DFT results

## Pb6S2SeTe3 [C2/m]
PET-MAD-S 1.6 (machine-learned potential) results
volume: 31.3 Å^3/atom

## trigonal SnSi2Ge3 [P3m1], -0.5% equibiaxial strain in (0001)
PET-OMat-S (machine-learned potential) results
volume: 24.3 Å^3/atom

## Pb6S2TeSe3 [Amm2]
PET-MAD-S 1.6 (machine-learned potential) results
volume: 29.6 Å^3/atom

## cubic ordered Ba0.5Sr0.5Al2 [F-43m]
AM05 results
volume: 23.8 Å^3/atom

## rhombohedral SrLa2PbO6 [R-3]
SevenNet-l3i5 (machine-learned potential) results
volume: 17.2 Å^3/atom

## tetragonal Na2HOCl [P4mm]
rVV10 results
volume: 15.4 Å^3/atom

## AlVO4 [Cmcm]
DFT (PBEsol) results
volume: 10.8 Å^3/atom

## triclinic ordered Al0.25Ga0.75Se2 [P1]
PET-OMat-S+D3(BJ) (machine-learned potential) results
volume: 24.9 Å^3/atom

## orthorhombic Si [Cmcm]
r2SCAN meta-GGA results
volume: 15.0 Å^3/atom
experimental value: Si (Fd-3m): volume 20.02 Å³/atom (298 K, diffraction)

## BaPbWO6 [P312]
r2SCAN meta-GGA results
volume: 16.5 Å^3/atom

## tetragonal HfZrGe2O8 [I-4]
DFT (PBEsol) results
volume: 10.3 Å^3/atom

## ZnIn2 [I4/mcm]
r2SCAN+SOC results
volume: 22.0 Å^3/atom